IrAg (space group Cmmm, no. 65) (on the lattice of CoAg) was studied in DFT (PBEsol), where its electronic DOS in a window of about ±0.2 eV centered on the Fermi energy equals 0.987 states/eV per atom and its Fermi velocity averaged over the Fermi surface equals 4.173 10⁵ m/s.
TiVC2 (space group P4/mmm, no. 123) was studied in AM05, where its electronic DOS in a window of about ±0.2 eV centered on the Fermi energy equals 0.431 states/eV per atom and its Fermi velocity averaged over the Fermi surface equals 4.259 10⁵ m/s.
hcp silver (-1.2% biaxial strain in the (10-10) plane) was studied in SCC-DFTB (tight binding), where its electronic DOS in a window of about ±0.2 eV centered on the Fermi energy equals 0.351 states/eV per atom, its Fermi velocity averaged over the Fermi surface equals 11.09 10⁵ m/s, its energy relative to the unstrained structure equals 1.672 meV/atom and its avg. in-plane stress (+ = tension) equals -1.110 GPa.
AlSb (aluminum antimonide) (space group R-3m, no. 166) was studied in DFT (PBEsol), where its electronic DOS in a window of about ±0.2 eV centered on the Fermi energy equals 0.525 states/eV per atom and its Fermi velocity averaged over the Fermi surface equals 13.45 10⁵ m/s.
Within DFT (r2SCAN), NiCu (space group P4/nmm) is found to have an electronic DOS in a window of about ±0.2 eV centered on the Fermi energy of 0.802 states/eV per atom, a Fermi velocity averaged over the Fermi surface of 3.356 10⁵ m/s, a degree of spin polarisation around E_F of -63.01 % and a maximum local spin moment of 0.641 μB.
Within RPBE, SrZrSe3 (strontium zirconium selenide) (space group P63/mmc, no. 194) (at 0.5 GPa) (remark: doubtful) is found to have an electronic DOS in a window of about ±0.2 eV centered on the Fermi energy of 0.194 states/eV per atom.
SrPbRu2O6 (space group I-42m, no. 121) (+1% biaxial strain in the (001) plane) was studied in WC, where its electronic DOS in a window of about ±0.2 eV centered on the Fermi energy equals 0.561 states/eV per atom, its degree of spin polarisation around E_F equals -27.54 % and its maximum local spin moment equals 1.131 μB.
Experimentally, SrRuO3 (Pnma) at ambient pressure has an ordered moment of 1.4 μB (for Ru, neutron powder diffraction). cubic SRO (space group Pm-3m, no. 221) (at 2.5 GPa) was studied in DFT (r2SCAN), where its electronic DOS in a window of about ±0.2 eV centered on the Fermi energy equals 0.234 states/eV per atom, its degree of spin polarisation around E_F equals -64.69 % and its maximum local spin moment equals 1.448 μB.
A two-dimensional crystal of NbWSe4 (+1.5% biaxial strain in its plane) was studied in DFT (PBE), where its electronic DOS in a window of about ±0.2 eV centered on the Fermi energy equals 0.536 states/eV per atom, its energy relative to the unstrained structure equals 5.321 meV/atom and its average in-plane stress (tensile positive) equals 1.766 N/m.
Within DFT-LDA, HfTi3NbN5 (space group R3m, no. 160) (+1% biaxial strain in the (0001) plane, other dimensions held) is found to have an electronic DOS in a window of about ±0.2 eV centered on the Fermi energy of 0.420 states/eV per atom.
GaAl (space group Pm-3m, no. 221) was studied in PBE+D3(BJ), where its electronic DOS in a window of about ±0.2 eV centered on the Fermi energy equals 0.423 states/eV per atom and its relative energy E_rel (reference: Aem2 structure) equals -13.17 meV/atom.
YNi2B2C (yttrium nickel borocarbide) (space group I4/mmm, no. 139) (-1% uniaxial strain along [001]) was studied in DFT (PBE), where its electronic DOS in a window of about ±0.2 eV centered on the Fermi energy equals 0.461 states/eV per atom, its energy relative to the unstrained structure equals 0.572 meV/atom and its uniaxial stress σ (positive in tension) equals -1.778 GPa.
TaGe (space group P63/mmc) was studied in DFT (r2SCAN), where its electronic DOS in a window of about ±0.2 eV centered on the Fermi energy equals 0.776 states/eV per atom and its Fermi velocity averaged over the Fermi surface equals 4.421 10⁵ m/s.
Within DFT (PBE), Hf4WC5 (space group R-3m, no. 166) (-0.5% biaxial strain in the (0001) plane) is found to have an electronic DOS in a window of about ±0.2 eV centered on the Fermi energy of 0.188 states/eV per atom.
Within DFT (PBEsol), CdSnPSb (space group R3m, no. 160) is found to have an electronic DOS in a window of about ±0.2 eV centered on the Fermi energy of 0.375 states/eV per atom.
Within DFT-LDA, AlB2-type holmium diboride (+2% biaxial strain in the (0001) plane) (remark: doubtful) is found to have an electronic DOS in a window of about ±0.2 eV centered on the Fermi energy of 3.607 states/eV per atom and a degree of spin polarisation around E_F of -91.36 %.